Calculated properties

* ZnRu3V2 (P4/mmm), uniaxial strain ε = -0.8% along [001]: PET-OMAD-S (machine-learned potential) volume 13 Å³ per atom
* InZnAsSe (R3m): WC volume 26 Å³ per atom
* Y4RuCo (I422): r2SCAN+rVV10 volume 24 Å³ per atom
* Co4Sc2BCSi2 (Amm2): PET-OMat-S (machine-learned potential) volume 12 Å³ per atom
* YPd (Cmcm): r2SCAN volume 22 Å³ per atom
* Ga2Ca5BaO2 (I4/mmm): r2SCAN volume 23 Å³ per atom
* FeMgO2 (P4/mmm): PBEsol volume 10 Å³ per atom
* Si3C (P3m1), P = 5 GPa: r2SCAN volume 14 Å³ per atom
* Na2AgNbO4 (I-42m): r2SCAN volume 16 Å³ per atom
* SnHgAg2STe3 (Cm): HSE06 volume 31 Å³ per atom
* BiTlS2 (R3m): r2SCAN volume 28 Å³ per atom [measured: BiTlS2 (R-3m): volume 26.59 Å³/atom (295 K, diffraction)]
* Na2SnGeBr6 (R3): r2SCAN (remark: doubtful: the cell's symmetry or starting geometry may have kept it from a lower structure) volume 31 Å³ per atom
* Zn2CdMgBa2Se6 (C2/m), -0.8% equibiaxial strain in (010): PBEsol volume 25 Å³ per atom
* CuAlCl4 (I-4): HSE06 volume 28 Å³ per atom [measured: CuAlCl4 (Pna21): volume 25.06 Å³/atom (293 K, diffraction)]
* AgAu5 (P-62m): EAM (force field) volume 17 Å³ per atom
* YAg3P (P4mm): WC volume 19 Å³ per atom
* Rb2InBiBr5Cl (P1): CAM-B3LYP volume 42 Å³ per atom
* SnCuScMg (F-43m): AM05 volume 19 Å³ per atom
* Pb3SSeTe (I4mm): PBEsol volume 29 Å³ per atom
* L12 Al3Ta: r2SCAN+rVV10 volume 16 Å³ per atom [measured: Al3Ta (I4/mmm): volume 15.75 Å³/atom (293 K, diffraction)]
* BiNi3 (Fmmm): vdW-DF3-opt2 volume 14 Å³ per atom
* Mg3ZnO4 (C2/m), -0.75% biaxial strain in the (100) plane: PET-OMAD-S (machine-learned potential) volume 9 Å³ per atom
* SnBa3Te4 (Pm-3m): LDA volume 39 Å³ per atom
* GaSe (C2/m): PET-OMat-S+D3(BJ) (machine-learned potential) volume 25 Å³ per atom [measured: GaSe (P63/mmc): volume 24.24 Å³/atom (diffraction)]
* RbBrF2 (P63/mmc): r2SCAN volume 27 Å³ per atom
* PdTeSe (P21/c), uniaxial strain ε = +1.6% along [010]: r2SCAN+rVV10 volume 23 Å³ per atom
* CuAu-I-type MnPt, +0.75% equibiaxial strain in (110): PET-OMat-S (machine-learned potential) volume 15 Å³ per atom [measured: unstrained MnPt (P4/mmm): volume 14.66 Å³/atom (diffraction)]
* CdScLaMg (F-43m), uniaxial strain ε = -1% along [100]: LDA volume 25 Å³ per atom
* NbHf3CN3 (Pm-3m): SOGGA volume 11 Å³ per atom
* chalcopyrite BeSiN2 (I-42d): HISS volume 8 Å³ per atom [measured: BeSiN2 (Pna21): volume 8.36 Å³/atom (diffraction)]
* Zn2Mg3O5 (I4/mmm): PBEsol volume 10 Å³ per atom
* Ba4SeTe3 (Pmmm): r2SCAN volume 42 Å³ per atom